DFT results

1. trigonal MgZnO2 (space group P3m1): CHGNet 0.3.0 (machine-learned potential) V/N 12.3 Å³/atom
2. fcc cobalt: DFT-PBE V/N 11.0 Å³/atom; vs measured: volume = 11.17 Å³/atom (diffraction)
3. orthorhombic Fe3Co2 (space group Fmmm), (001) in-plane biaxial strain of +2.25%: PET-OMat-S (machine-learned potential) V/N 11.7 Å³/atom
4. Os2GaP (space group P21): DFT-PBE V/N 14.5 Å³/atom
5. tetragonal Ge2SiC (space group P-4m2), (001) in-plane biaxial strain of -1%: PET-MAD-S 1.6 (machine-learned potential) V/N 16.2 Å³/atom
6. cubic AuCo4AlS8 (space group F-43m), pressurized to 4 GPa: PET-OMat-S+D3(BJ) (machine-learned potential) V/N 15.2 Å³/atom
7. trigonal potassium diiodoargentate (space group P-3m1): DFT-PBEsol V/N 33.7 Å³/atom
8. monoclinic Ca2ScVO6 (space group P2_1/c): CHGNet 0.3.0 (machine-learned potential) V/N 11.9 Å³/atom
9. orthorhombic Co3NiSi8 (space group Pmmm): DFT-PBE V/N 12.9 Å³/atom
10. TiF (space group F-43m), at 10 GPa: MACE-MPA-0 (machine-learned potential) V/N 12.3 Å³/atom
11. willemite-II silicon nitride (space group I-43d), +1.5% [001] uniaxial strain: GFN1-xTB (tight binding) V/N 10.5 Å³/atom; vs measured: unstrained Si3N4 (P63/m): volume = 10.40 Å³/atom (295 K, diffraction)
12. orthorhombic silicon carbide (space group Imm2), (001) in-plane biaxial strain of -1.5%: Tersoff (force field) (remark: doubtful: it relaxed to a cell whose proportions differ from the given one's by over 8%) V/N 10.2 Å³/atom; vs measured: unstrained SiC (27-layer polytype, R3m): volume = 10.34 Å³/atom (diffraction)
13. copper: DFT-PBE V/N 12.0 Å³/atom; vs measured: volume = 11.49 Å³/atom (180 K, diffraction)
14. 2H delafossite copper indium oxide: vdW-DF2 V/N 15.4 Å³/atom; vs measured: CuInO2 (R-3m): volume = 13.60 Å³/atom (diffraction)
15. hexagonal TiNb3C2N2 (space group P-6m2): DFT-r2SCAN V/N 10.7 Å³/atom
16. monoclinic NaLiAl2O4 (space group Pc), (100) in-plane biaxial strain of -2%: MACE-MPA-0 (machine-learned potential) V/N 11.5 Å³/atom
17. monoclinic Pd3AgCu2Sn2 (space group Pm), (001) in-plane biaxial strain of +1.6%: DFT-r2SCAN V/N 16.1 Å³/atom
18. ilmenite-type zinc metatitanate (space group R-3): DFT-PBE V/N 10.7 Å³/atom
19. Si3C2Ge (space group Cm), -1.6% biaxial strain in the (001) plane: PET-MAD-S 1.6 (machine-learned potential) V/N 12.8 Å³/atom
20. Ag3AuCl4 (space group P-43m): PET-OMat-S (machine-learned potential) V/N 27.6 Å³/atom
21. rhombohedral In4GaAs2Sb3 (space group R3m), (001) in-plane biaxial strain of +1%: PET-OMat-S (machine-learned potential) V/N 33.1 Å³/atom
22. trigonal GeSi3C3Sn (space group P3m1), +1% [1-100] uniaxial strain: MACE-MPA-0 (machine-learned potential) (remark: doubtful: it relaxed to a cell whose proportions differ from the given one's by over 8%) V/N 14.3 Å³/atom
23. trigonal Bi3TeSe2 (space group P-3m1), (0001) in-plane biaxial strain of +1.5%: PET-OMat-S+D3(BJ) (machine-learned potential) V/N 31.0 Å³/atom
24. hexagonal tungsten phosphide (space group P-6m2): AM05 V/N 14.2 Å³/atom; vs measured: WP (Pnma): volume = 14.39 Å³/atom (diffraction)